DFT results

LaZnGa (space group Pnma) by r²SCAN → E_form -0.62 eV atom⁻¹
Cu4SiAs2P6 (space group P-1) by HSE → magnetic moment per atom 0.00 μ_B/atom
MgC2 (space group P42/mnm) by GGA-PBE → E_form 0.42 eV atom⁻¹ [measured: formation enthalpy 21 kcal/mol (298 K)]
intermetallic VMnBe4 (space group P-3m1) by r²SCAN → maximum local magnetic moment 3.12 Bohr magnetons, Js 0.00 T, modulus of the electron spin polarization P(EF) 0.0 %
platinum iodide PtI2 (space group P41212) by HSE → calculated band gap Eg 1.61 eV
rubidium platinum sulfide Rb2Pt3S4 (space group Fmmm) by GGA-PBE → volume 26.6 Å3/atom [measured: volume 25.59 Å³/atom (diffraction)]
intermetallic Li3LaBi2 (space group P-3m1) by HSE → calculated band gap Eg 0.33 eV
Ba2 Br2 Cu1 O2 (space group P21/m) by r2SCAN+rVV10 → volume 27.1 Å3/atom
RbTlSeO3 (space group P-3m1) by r²SCAN → E_form -1.23 eV atom⁻¹
Ca2ZnN2 (space group I4/mmm) by the RPA on formation and cohesion (on PBE's orbitals) → RPA energy of formation ΔEf -0.75 eV atom⁻¹, cohesive energy in the random-phase approximation 3.50 eV atom⁻¹ [measured: formation enthalpy -0.785 eV/atom (298 K, calorimetry)]
H1 K1 Mn1 O1 (space group Pca21) by r2SCAN+rVV10 → calculated band gap Eg 2.32 eV
calcium magnesium telluride CaMgTe2 (space group P4/nmm) by r2SCAN+rVV10 → ρ 4.56 g/cm^3, decomposition energy ΔEd (compound minus competing phases) 44 meV/atom, cohesive energy (E_coh) 3.69 eV atom⁻¹
Bi1 Lu1 O2 Se1 (space group P21/m) by HSE → calculated Eg (direct) 3.24 eV
potassium iridium antimonide KIr2Sb2 (space group I4/mmm) by r²SCAN → calculated band gap Eg 0.00 eV
AuGa (space group P63/mmc) by r²SCAN → magnetic moment per atom 0.00 μ_B/atom
iron zirconium nitride Fe4ZrN5 (space group I-4m2) by r²SCAN → ρ 5.42 g/cm^3, decomposition energy ΔEd (compound minus competing phases) 111 meV/atom, cohesive energy (E_coh) 5.25 eV atom⁻¹, N(EF) 0.42 per eV per atom
Ni4PdPt (space group P4/mmm) by r²SCAN → maximum local magnetic moment 0.93 Bohr magnetons, Js 0.64 T, modulus of the electron spin polarization P(EF) 75 %
gadolinium yttrium aluminum oxide GdYAl2O6 (space group P21/m) by r²SCAN → ρ 6.40 g/cm^3, decomposition energy ΔEd (compound minus competing phases) 2 meV/atom, cohesive energy (E_coh) 6.84 eV atom⁻¹
lutetium copper sulfide LuCu3S3 (space group Cmc21) by r²SCAN → ρ 6.34 g/cm^3, cohesive energy (E_coh) 4.49 eV atom⁻¹ [measured: LuCu3S3 (trigonal, P-3): density 6.47 g/cm³ (X-ray)]
As2 Hf3 Ta1 Te3 (space group R3m) by r2SCAN+rVV10 → ρ 9.79 g/cm^3, cohesive energy (E_coh) 5.48 eV atom⁻¹, N(EF) 0.34 per eV per atom
2H-MoS2 by HSE → calculated Eg (direct) 2.08 eV
Rb2MnF4 (space group I4/mmm) by r2SCAN+rVV10 → ρ 4.14 g/cm^3, decomposition energy ΔEd (compound minus competing phases) -3 meV/atom, cohesive energy (E_coh) 4.25 eV atom⁻¹ [measured: density 3.987 g/cm³ (K2NiF4 type, X-ray density)]
ZrTa4N5 (space group R-3m) by r²SCAN → magnetic moment per atom 0.00 μ_B/atom
lanthanum thorium sulfide LaThS2 (space group R-3m) by r²SCAN → bulk modulus B0 102 GPa
neptunium cobalt carbide NpCoC2 (space group Amm2) by r²SCAN → E_form -0.23 eV atom⁻¹
Br2 Ho1 O2 Sc1 (space group P4mm) by r2SCAN+rVV10 → ρ 5.90 g/cm^3
tetragonal NaTaO3 (space group P4/mbm) by r²SCAN → bulk modulus B0 155 GPa
monoclinic ZnWO4 by G0W0 with spin-orbit coupling → calculated band gap Eg 4.49 eV
Li5BiI2 (space group P63/mmc) by r2SCAN+rVV10 → E_form -0.96 eV atom⁻¹
Pr10Si6O22(CN)N3 (space group P3) by r²SCAN → volume 13.7 Å3/atom
I2 N8 Rb4 (space group Amm2) by HSE → calculated band gap Eg 4.40 eV
cesium potassium yttrium chloride Cs2KYCl6 (space group Fm-3m) by r2SCAN0 → magnetic moment per atom 0.00 μ_B/atom